Calculated properties

Within r²SCAN, Al3GaAs2Sb2 (Pm, no. 6) is found to have a Ga–neighbour distance averaged over the 4 closest atoms of 2.568 angstrom and an Al–neighbour distance averaged over the 4 closest atoms of 2.569 angstrom.
Within HSE06@PBE, the SnGeSTe(010) surface (Cm, no. 8) (thickness t = 4.2 Å) is found to have an electron affinity χ of 3.6 eV.
Within PBE+D3(BJ), a freestanding sheet of 3R-MoSSe (4 layers thick) (remark: doubtful) is found to have a workfunction of 5.7 eV.
the HgZnSSe(11-20) surface (P3m1, no. 156) (thickness t = 4.0 Å) was studied in r2SCAN+D4 (remark: doubtful: it includes the strain energy of another functional's geometry), where its specific surface energy equals 0.3 J/m^2.
Within GGA-PBEsol, a neutral vacancy on the C sublattice in Zr4C3N (Pm-3m, no. 221) (32-atom cell, chemical potentials of the pure elements) is found to have a formation energy E_f of 1.2 eV.
Ag4AlGa3Se4Te4 (C2, no. 5) was studied in GGA-PBEsol, where its crystallographic density D_x equals 5.752 g/cm^3, its average nearest-neighbor distance equals 2.530 angstrom, its a-axis length equals 8.636 angstrom, its lattice constant b equals 11.56 angstrom, its cell parameter along the c axis equals 8.644 angstrom and its conventional unit cell angle β equals 91.48 °.
Within WC, tetrataenite (NiFe) is found to have a near-Fermi-level density of states (DOS, window half-width ≈ 0.2 eV) of 0.647 states/eV per atom, an average electron speed at the Fermi level of 4.449 10⁵ m/s, a DOS spin polarization near E_F of -41.00 % and a maximum local spin moment of 2.643 Bohr magnetons. Measurements on NiFe (alloy, Fm-3m) find an ordered moment of 2.6 μB (for Fe, neutron diffuse scattering).
Within r²SCAN, Sr3NbO4 (Pm-3m, no. 221) is found to have a volume per atom of 15 A^3/atom.
Within GGA-PBE, the GaBSb2(11-20) surface (P3m1, no. 156) (thickness t = 7.9 Å) is found to have an electron affinity χ of 4.2 eV.
Within GGA-PBEsol, OsSe2 (Pa-3, no. 205) is found to have an a-axis length of 5.943 angstrom. Measurements on it find a = 5.945 Å (pyrite type).
Within rev-vdW-DF2, NbMoSe2Te2 (P-6m2, no. 187) is found to have an a-axis length of 3.494 angstrom and a cell parameter along the c axis of 13.25 angstrom.
Within GGA-PBEsol, the SnGeO4(001) surface (I41/a, no. 88) (thickness t = 5.4 Å) is found to have an electron affinity χ of 6.4 eV.
A neutral N interstitial defect in Be (P63/mmc, no. 194) (36-atom cell, chemical potentials of the pure elements) was studied in GGA-PBE (remark: doubtful), where its formation energy E_f equals 1.2 eV.
A substitutional I impurity at the Se site (site 4 of 4) in HfZrSe4 (P-3m1, no. 164) (1/24 substitution) was studied in PBE+D3(BJ) (remark: doubtful: the moment doesn't fit the electron count, so bands are partly filled on this k-mesh), where its theoretical occupied-unoccupied gap equals 0.000 eV.
A freestanding sheet of AsSbSeTe2 (R3m, no. 160) (layer number N = 1) was studied in DFT-LDA (remark: doubtful: it includes the strain energy of another functional's geometry), where its formation energy equals -0.1 eV atom⁻¹.
TiGe3O8 (Immm) was studied in GGA-PBE, where its frequency of the highest optical mode at Γ in the computed cell equals 795.0 cm-1.
HfPtSe3Te (Pm, no. 6) was studied in r2SCAN+D3(BJ), where its a-axis length equals 6.142 angstrom, its lattice constant b equals 3.773 angstrom, its cell parameter along the c axis equals 6.252 angstrom, its crystallographic density D_x equals 8.460 g/cm^3, its average nearest-neighbor distance equals 2.571 angstrom and its conventional unit cell angle β equals 90.55 °.
The (110) surface plane of blue gold (AuIn2) (thickness t = 4.6 Å) was studied in r²SCAN (remark: doubtful), where its near-Fermi-level density of states (DOS, window half-width ≈ 0.2 eV) equals 0.520 states/eV per atom.
Within GGA-PBEsol, NaMnP (P4/nmm, no. 129) is found to have a near-Fermi-level density of states (DOS, window half-width ≈ 0.4 eV) of 0.612 states/eV per atom, a DOS spin polarization near E_F of -29.70 % and a maximum local spin moment of 1.447 Bohr magnetons. Measurements on it find an ordered moment of 3.63 μB (powder, for Mn, 15 K, neutron diffraction).
Within GGA-PBEsol, a neutral vacancy on the Si sublattice (7-fold site) in Al8C3Si3 (P-1, no. 2) (simulation box of 28 atoms) is found to have an average nearest-neighbor outward relaxation at the defect site of -0.213 angstrom and a max. displacement of host atoms of 0.401 angstrom.
Within HSE06@PBE, a freestanding sheet of ZrSn2S6 (C2/m, no. 12) (layer number N = 1) is found to have an electron affinity χ of 5.3 eV.
the WMoSi4(100) surface (C2/m, no. 12) (thickness t = 7.9 Å) was studied in optB88-vdW, where its workfunction equals 4.7 eV.
Within GGA-PBEsol, Be2TeSe (P-4m2, no. 115) is found to have a volume per atom of 19 A^3/atom.
Ag3HgLi12 (Pm-3m, no. 221) was studied in PBE+D3, where its near-Fermi-level density of states (DOS, window half-width ≈ 0.4 eV) equals 0.382 states/eV per atom.
A freestanding sheet of Ga2TeSe (R3m, no. 160) (2 layers thick) was studied in PBEsol+D3 (remark: doubtful), where its electron affinity χ equals 3.9 eV.
Within r²SCAN, a (110) surface slab of PtNiZn2 (t_film ≈ 9 Å, surface ∥ parent {101}_tet, Pd replacing the outermost Ni) is found to have a theoretical energy gap of 0.0 eV.
the fluorite-type SrF2(111) surface (thickness t = 13.5 Å) was studied in GGA-PBE, where its electron affinity χ equals 1.4 eV.
the W3Ag(111) surface (Pm-3m, no. 221) (thickness t = 6.9 Å) was studied in GGA-PBEsol, where its specific surface energy equals 2.8 J/m^2.
Within DFT-LDA, a freestanding sheet of MoSeTe (P-3m1, no. 164) (3 layers thick) (remark: doubtful) is found to have a valence band maximum below the vacuum level of 4.4 eV.
Within AM05, Ru2CoNiAl4 (R-3m, no. 166) is found to have a near-Fermi-level density of states (DOS, window half-width ≈ 0.4 eV) of 0.264 states/eV per atom.
Within PET-OMat-S (machine-learned potential), the hcp Cu(0001) surface (thickness t = 6.4 Å) is found to have a specific surface energy of 1.4 J/m^2. When Cu (Fm-3m) is measured, the mean surface energy is 1.67 J/m² (near melting point).
Within GGA-PBE, the NiAs-type CrSb(11-20) surface (thickness t = 6.0 Å) is found to have an average nearest-neighbor distance of 2.694 angstrom, an extent of the slab's atomic coordinates along the surface normal of 3.996 angstrom and a shortest interatomic contact of 2.689 angstrom.